DFT results

## scheelite-type lead tungstate (I4₁/a), at the r²SCAN equilibrium geometry
G0W0@r2SCAN results
calculated minimum vertical gap between the valence and conduction bands: 5.25 eV
measured: optical gap 4.3 eV (exciton peak from polarized reflectivity)

## Cs₂CuNbSe₄ (Fddd), structure relaxed with r2SCAN+rVV10
G0W0@r2SCAN results
calculated minimum vertical gap between the valence and conduction bands: 3.17 eV